According to r2SCAN, the (10-11) rhombohedral Hf5N4 surface [#166] (film thickness 5.5 Å) (remark: doubtful: the cells may differ in a second way, such as a distortion that only some of them made, so their differences needn't come from the stated change) has an average DOS within approximately ±0.2 eV of the Fermi level of 0.480 states/eV per atom. At the PBEsol level, substitutional Y on the Cr site (Y_Cr) in A15 Cr3Rh (1-in-24 replacement) (remark: doubtful) shows an average DOS within approximately ±0.4 eV of the Fermi level of 1.402 states/eV per atom, a degree of spin polarisation around EF of 0.54 %, a total spin moment ms of the cell of 2.192 μ_B and a largest local spin magnetic moment μ_spin of 0.893 μ_B. At the HISS level, a neutral Ti vacancy defect (Vac_Ti) (15-fold site) in orthorhombic Ti4Al3 [#65] (cell size N_atoms = 28) shows an average DOS within approximately ±0.4 eV of the Fermi level of 0.500 states/eV per atom. According to PBEsol, substitutional Se on the P site (Se_P) (site 1 of 6) in monoclinic ordered In0.5Al0.5P [#8] (1-in-18 replacement) has a computed largest Eg near the Fermi energy of 1.481 eV and a computed HOMO-LUMO energy gap ΔEHL of 0.000 eV. As measured, In0.5Al0.5P (alloy, F-43m) has a smallest direct gap of 2.69 eV (film, 5 K). At the r2SCAN level, monoclinic Ca4Rh4SnSi2GeN4 [#6] shows an average DOS within approximately ±0.4 eV of the Fermi level of 0.205 states/eV per atom and a Ca2Rh2SiGeN2–Ca2Rh2SnSiN2 mixing energy (P21/m endmembers as reference) of 3.205 meV per atom. According to PBEsol, a neutral Zr vacancy defect (Vac_Zr) in monoclinic Zr2Ta2WC5 [#12] (cell size N_atoms = 30) (remark: doubtful: it relaxed to a cell whose proportions differ from the given one's by over 8%) has an average DOS within approximately ±0.4 eV of the Fermi level of 0.276 states/eV per atom. According to PET-MAD-S 1.6 (machine-learned potential), a neutral Sn vacancy defect (Vac_Sn) (next to 4 C) in monoclinic Sn3Si3C4Ge2 [#8] (pure-element reservoirs, 36-atom supercell) has a defect formation enthalpy ΔHf of 2.5 eV. According to LDA, Pb substituting for Sn in Mg4Au2Sn [R-3m] (1 in 4) has an average DOS within approximately ±0.4 eV of the Fermi level of 0.328 states/eV per atom. According to vdW-DF-cx, LaAlO3 [Imma] (remark: doubtful) has a harmonic mean of the directional hole effective masses of 1.549 m₀. According to v2-sregTM, a (110) film of ThSe (about 10 Å thick, with La for the outermost Th) has a computed Eg of 0.0 eV. According to N12-SX, the (11-20) surface of Cd3Hg2SeTe4 [R3m] (6.8 Å film) has an IP of 5.4 eV. According to r2SCAN+rVV10, the (100) orthorhombic MoNiSi surface [#62] (film thickness 6.0 Å) has an average DOS within approximately ±0.2 eV of the Fermi level of 0.531 states/eV per atom. At the SOGGA level, a neutral Cu vacancy defect (Vac_Cu) in orthorhombic ZrCuGa [#44] (pure-element reservoirs, 24-atom supercell) (remark: doubtful: it includes the strain energy of another functional's geometry) shows a defect formation enthalpy ΔHf of 1.8 eV. According to SevenNet-0 (machine-learned potential), tetragonal Ca3Ga2O6 [#139] has a Hill-averaged shear modulus GH of 35.24 GPa, a Hill-averaged Young's modulus of 96.64 GPa, a C11 of 159.8 GPa, a C12 of 153.3 GPa, a C13 of 66.88 GPa and a C33 of 232.7 GPa. At the PBEsol level, the (11-20) rhombohedral MgY2CoO6 surface [#148] (film thickness 5.4 Å) shows a net spin moment of 0.3 Bohr magnetons per atom. At the HSE06 level, monoclinic dipotassium hexabromoosmate [#12] shows a volume of 33 Å³ per atom. In the lab, K2OsBr6 (Fm-3m) shows a volume of 30.35 Å³/atom (diffraction).